DFT results

## Hf2Co2Pt2ZnAl in P-4m2, neutral Hf_Pt defect, supercell size: 32 atoms
DFT (PBEsol) results
DOS within ~0.4 eV of E_F: 0.674 states/eV per atom
degree of spin polarisation around E_F: -4.44 %
net spin magnetic moment per cell: 4.444 μB
largest local magnetic moment (spin contribution): 0.821 μB

## Y-Pd-Al compound YPd2Al in P63/mmc, neutral Y_Al defect, supercell size: 32 atoms
HSE12s results
DOS within ~0.4 eV of E_F: 0.473 states/eV per atom

## Mn-Co compound Mn5Co in Cmmm, (100)-oriented surface, t_film = 3.5 Å
DFT (PBEsol) results
surface formation energy: 3.57 J m-2

## Nb3Mo3SnGe (niobium molybdenum tin germanide) in R3, In_Sn defect, 1 in every 4 substituted
DFT (r2SCAN) results
DOS within ~0.4 eV of E_F: 0.470 states/eV per atom

## ordered PbCd3Se2.5Te1.5 in P1, neutral V_Se defect (site 2 of 5), pure-element reservoirs, 32-atom supercell
DFT (r2SCAN) results
formation enthalpy: 2.76 eV

## ordered Ba0.5Ca0.5PtGa in P-3m1, Hf_Ca defect, 1 in every 4 substituted
DFT (r2SCAN) results
ΔE_sub: -0.07 eV

## TaNbW2C3 (tantalum niobium tungsten carbide) in R3m, Si_C defect (site 3 of 3), 1 in every 12 substituted
PET-OMAD-S (machine-learned potential) results
ΔE_sub: 2.86 eV

## Nb3Co4Ge4 (niobium cobalt germanide) in Immm
DFT (r2SCAN) results
lattice constant a: 3.765 Å
b-axis lattice constant: 6.473 Å
c-axis lattice parameter: 12.43 Å
theoretical density: 8.827 g/cc
mean nearest-neighbour distance: 2.421 Å
average bond length from Nb to its 6 closest atoms: 2.731 Å

## Hf6AlN (hafnium aluminum nitride) in R-3
DFT (PBEsol) results
bulk elastic modulus: 132 GPa

## Sc-Ni-In compound Sc3Ni2In4 in P-6, Cd_In defect (11-fold site), 1 in every 12 substituted
rev-vdW-DF2 results
remark: doubtful: it includes the strain energy of another functional's geometry
ΔE_sub: 0.10 eV

## Sc-Au-Ga compound ScAuGa in P63/mmc, (11-20)-oriented surface, t_film = 6.6 Å
hybrid DFT (HSE06) results
remark: doubtful
DOS within ~0.2 eV of E_F: 0.580 states/eV per atom

## B1 silver monochloride(001) slab, t_film = 10.9 Å
MACE-MPA-0 (machine-learned potential) results
surface formation energy: 0.14 J m-2

## Sc-Hf-Al compound ScHf3Al8 in Cm, Cd_Al defect (site 2 of 4), 1 in every 24 substituted
DFT (r2SCAN) results
DOS within ~0.4 eV of E_F: 0.346 states/eV per atom

## CaPS3 in R-3
HSE06+D3 results
calculated band gap: 3.90 eV

## BeZnTe2 (beryllium zinc telluride) in I-42d, (110)-oriented surface, t_film = 10.3 Å
r2SCAN+SOC results
surface formation energy: 0.37 J m-2

## 2H-stannic sulfide
M05-2X results
calculated width of the largest electronic gap close to E_F: 4.539 eV
calculated HOMO-LUMO energy gap ΔE_HL: 4.539 eV
measured: band gap = 2.14 eV (300 K, optical absorption)